Compound; Symmetry; Case; Method; Remark; Result; observed
sylvanite AgAuTe4; -; -; revTPSS; without LO-TO splitting; ω_max(Γ) 170 cm⁻¹; highest zone-centre phonon 158 cm⁻¹ (300 K, polarized Raman)
filled skutterudite CeFe4P12; -; -; r2SCAN; -; magnetization M 0.00 μB per atom; -
full-Heusler Ru2TiGe; -; -; revPBE+D3; -; V/N 13.4 Å³ per atom; -
C16 Zr2Ni; I4/mcm, #140; -; revTPSS; -; "G (polycrystalline average) 26.2 GPa; polycrystalline Young's modulus E 73.8 GPa; isotropic Poisson's ratio 0.406; elastic tensor component C11 178 GPa; elastic tensor component C12 135 GPa; elastic tensor component C13 93.6 GPa"; "C11 154.77 GPa (single crystal, 293 K), C12 134 GPa (CuAl2 (C16) type), C13 85.7 GPa (single crystal, 293 K); Zr2Ni (I4/mcm): Young's modulus 76.82 GPa (polycrystal, film, nanoindentation)"
CuSO4; Pnma; -; revPBE+D3; -; formation energy -0.93 eV atom⁻¹; formation enthalpy -184.36 kcal/mol (chalcocyanite)
Mg3Al2Si3O12; Ia-3d, #230; -; vdW-DF2; -; formation energy -3.10 eV atom⁻¹; formation enthalpy -6285 kJ/mol, or -3.257 eV/atom (pyrope, 298.15 K)
Fe2CoGa; F-43m, #216; -; vdW-DF2; -; "spin moment of iron 2.56 μB; spin moment of cobalt 1.17 μB"; -
scheelite-type barium tungstate; I41/a, #88; -; PBEsol; -; ε_∞ 3.55; -
RbSc(SeO3)2; P63mc, #186; on the r2SCAN structure; PBE0; -; computed energy gap 6.69 eV; optical gap 4.9 eV (298 K, UV-vis diffuse reflectance)
potassium telluride (K2Te); Fm-3m, #225; -; r2SCAN; -; formation energy -1.23 eV atom⁻¹; -
Ba2YInSe5; Cmc21, #36; -; HSE06+D3; -; V/N 28.4 Å³ per atom; volume 29.37 Å³/atom (153 K, diffraction)
rock-salt rubidium chloride; Fm-3m, #225; -; optB86b-vdW; -; V/N 35.2 Å³ per atom; volume 35.60 Å³/atom (diffraction)
molybdenum sesquisulfide (Mo2S3); P21/m, #11; -; MS2; -; spin moment of molybdenum 0.09 μB; -
Mn2ZnAs2; P-3m1; -; RPBE; -; V/N 17.4 Å³ per atom; volume 19.13 Å³/atom (diffraction)
L21 Rh2CuSn; -; -; PBEsol; -; lattice constant a 6.127 angstrom; a = 6.146 Å (L21 Heusler, powder, 298 K)
ZrSnS3; Pnma; -; MS2; -; V/N 24.2 Å³ per atom; volume 23.63 Å³/atom (295 K, diffraction)
potassium cyanide (KCN); Pmmn, #59; -; vdW-DF2, Reuss's bound, as under hydrostatic pressure; -; B_0 18 GPa; KCN (cubic, Fm-3m): bulk modulus 14.3 GPa (single crystal, 298 K, derived from single-crystal elastic constants)
B2 RuAl; Pm-3m; -; rVV10; -; "elastic tensor component C33 309 GPa; elastic tensor component C44 121 GPa; elastic tensor component C66 121 GPa"; -
iridium oxide (IrO2); P42/mnm, #136; -; SCAN; -; spin moment of iridium 0.23 μB; -
LuAg2; I4/mmm; -; MS2; -; V/N 19.7 Å³ per atom; -
gadolinium orthoferrite (GdFeO3); -; -; HSEsol; -; computed min. direct gap 3.53 eV; band gap 2.21 eV (powder, UV-vis absorption)
monoclinic CuF2; P21/c; -; r2SCAN; -; formation energy -1.84 eV atom⁻¹; formation enthalpy -540 kJ/mol (298 K)
CdI2-type manganese iodide; -; -; PBEsol; -; computed energy gap 1.38 eV; MnI2 (P-3m1): band gap 4.4 eV (film, 1 layer, scanning tunnelling microscopy and spectroscopy)
rutile titanium dioxide; -; -; PET-OMat (a learned potential that was trained on PBE), at its own relaxed structure and not DFT's; -; formation energy -3.00 eV atom⁻¹; formation enthalpy -945 kJ/mol, or -3.26 eV/atom (rutile, 298 K)